At the DFT (r2SCAN) level, AgCu₂Na₂KP₂ (C2/m) shows a V/N of 20.6 A^3/atom.
According to r²SCAN+D4, LiOH·H₂O (Pm) has a V/N of 7.4 A^3/atom. Experiment gives LiH3O2 (C2/m) a volume of 7.59 Å³/atom (diffraction).
At the DFT (r2SCAN) level, Hf3ZnO (Cmcm) shows a V/N of 16.2 A^3/atom.
At the DFT (r2SCAN) level, NaCo2Si4 (R-3m) shows a V/N of 16.1 A^3/atom.
According to DFT (r2SCAN), Al2PBr3 (I-42d) has a V/N of 27.9 A^3/atom.
At the HSEsol level, GaIn₃O₆ (R-3) shows a V/N of 11.9 A^3/atom.
At the DFT (r2SCAN) level, AlLiC (P6₃mc) (spin-unpolarized) shows a V/N of 9.8 A^3/atom.
According to DFT (r2SCAN), InTlP₂ (R3m) has a V/N of 26.6 A^3/atom.
At the DFT (r2SCAN) level, GaY₂SbSe (R-3m) shows a V/N of 28.1 A^3/atom.
At the r²SCAN+U level, V₂CuNa₂O₈ (P2₁) shows a V/N of 13.2 A^3/atom.
At the DFT (r2SCAN) level, Mg₂CaAsP (P2₁/c) shows a V/N of 22.3 A^3/atom.
At the r²SCAN+rVV10 level, Mg₄LiS₄Cl (I4/mmm) shows a V/N of 17.3 A^3/atom.
At the r²SCAN+rVV10 level, AlGaTc (P3₂12) shows a V/N of 14.2 A^3/atom.
At the r²SCAN+rVV10 level, MgCdSiS4 (I-4) shows a V/N of 23.6 A^3/atom.
At the r²SCAN+rVV10 level, LiCd2AlTe4 (Pmn21) shows a V/N of 32.1 A^3/atom.
According to DFT (r2SCAN), Mo₃ZrN₆ (P6₃/mcm) has a V/N of 10.4 A^3/atom.
At the DFT (r2SCAN) level, W24N47Cl (P1) shows a V/N of 20.3 A^3/atom.
At the SCAN level, AlBe₂HgCuTe₅ (C222) shows a V/N of 26.5 A^3/atom.
At the DFT (r2SCAN) level, 1T-palladium ditelluride shows a V/N of 25.1 A^3/atom. In experiments on it, the volume is 23.90 Å³/atom (113 K, diffraction).
At the DFT (r2SCAN) level, W₂Cu₃K₃S₇ (P2₁) shows a V/N of 25.6 A^3/atom.
According to DFT (r2SCAN), Ba8W3Re2O24 (R-3m) has a V/N of 14.7 A^3/atom. In the lab, it shows a volume of 14.64 Å³/atom (diffraction).
According to DFT (r2SCAN), Pt₈Ru₈VSc₁₅ (F-43m) has a V/N of 16.6 A^3/atom.
According to hybrid DFT (HSE06), V₇NbGaGd₇O₃₂ (Cm) has a V/N of 13.5 A^3/atom.
According to DFT-PBEsol, Cu₄Ni₂Cs₂P₅ (I4/mmm) has a V/N of 18.9 A^3/atom.